crystal  symmetry  system  functional  remark  result  lab value
rhombohedral PbSc₂RuO₆  R3, no. 146  under biaxial strain of +1% in the (0001) plane  DFT-HSE06  -  volume 12.8 Å³/atom  -
tetragonal Ni₂CuZn₄  I4/mmm, no. 139  -  DFT (LDA)  -  density of states within about 0.2 eV of the Fermi level 0.313 states/eV per atom  -
tetragonal Zn₅OSe₄  I4̄m2, no. 119  -  optB86b-vdW  -  mean electron effective mass 0.08 m_e  -
CaO2  C2/c  +3% uniaxial strain along [010], other dimensions held  WC  -  energy relative to the unstrained cell 5.419 meV/atom; uniaxial stress, positive in tension 4.754 GPa  -
rhombohedral InBiS₂  R3m, no. 160  -  DFT (LDA)  -  volume 24.9 Å³/atom  -
orthorhombic TaNbSb₂  Pmm2, no. 25  -  PET-MAD-S 1.6 (machine-learned potential)  -  formation energy -0.08 eV/atom  -
O1-NiO2  P-3m1  -1.6% uniaxial strain along [1-100]  r2SCAN+D3(BJ)  without LO-TO splitting  highest zone-center phonon frequency 689 cm-1  -
rhombohedral CoNi₂Pd  R3̄m, no. 166  -  PET-OMat-S (machine-learned potential)  -  volume 12.1 Å³/atom  -
tetragonal Sr₂Cr₂OSe₂F₂  I4/mmm, no. 139  under 12 GPa pressure  DFT-PBEsol  -  volume 14.1 Å³/atom  -
orthorhombic Mg₂Cd₂Se₃S  Imm2, no. 44  -  DFT-PBEsol  -  volume 20.7 Å³/atom  -
orthorhombic HfNb₂Mo₃  Amm2, no. 38  in the unit cell of TiNb₂Mo₃  DFT-HSE06  -  density of states within about 0.2 eV of the Fermi level 0.726 states/eV per atom  -
Cd3Hg2Zn3S8  P3m1  -  DFT-HSE06  -  calculated smallest direct gap 1.595 eV  -
CsLiI2  Immm  -  AK13  -  mean electronic relative permittivity 2.592; long-wavelength refractive index (mean over directions) 1.610  -
hexagonal lanthanum gallium oxide  P6₃/mmc, no. 194  -  AM05  -  calculated band gap 2.77 eV  LaGaO3 (Pnma): band gap 4.4 eV
hexagonal Cs₂CdZnP₂  P6̄m2, no. 187  -  DFT-PBEsol  -  bulk modulus 35 GPa  -
tetragonal Ni₄AuAl₃  P4/mmm, no. 123  -  DFT-PBEsol  -  formation energy -0.51 eV/atom  -
W3Co  Pm-3n  -  DFT-PBEsol  -  volume 14.4 Å³/atom  -
ClF  P21/c  at 1.5 GPa  HSE06+D3  without LO-TO splitting  highest zone-center phonon frequency 779 cm-1  -
B1 cadmium(II) selenide  -  under biaxial strain of +2.4% in the (110) plane  DFT-r2SCAN  -  volume 23.6 Å³/atom  unstrained CdSe (P63mc): volume 28.05 Å³/atom (diffraction)
Pb5Au2O8  I4/mmm  -  DFT-PBEsol  -  shear modulus (Hill average) 23.78 GPa; Young's modulus (Hill average) 65.97 GPa; elastic constant C11 131.8 GPa; elastic constant C12 123.5 GPa; elastic constant C13 56.68 GPa; elastic constant C33 147.0 GPa  -
CdSc3Ag2  P4/mmm  -  DFT-PBEsol  -  bulk modulus 86 GPa  -
Ti8Si5C  I-4  -  r2SCAN+D3(BJ)  -  formation energy -0.67 eV/atom  -
orthorhombic CdZnPbO₄  Imma, no. 74  -  DFT-r2SCAN  doubtful: the gap is so narrow that the bands may be inverted  hole mass (harmonic mean over directions) 1.712 m_e  -
orthorhombic SrCd₂O₃  Immm, no. 71  -  MACE-MPA-0 (machine-learned potential)  -  formation energy -1.67 eV/atom  -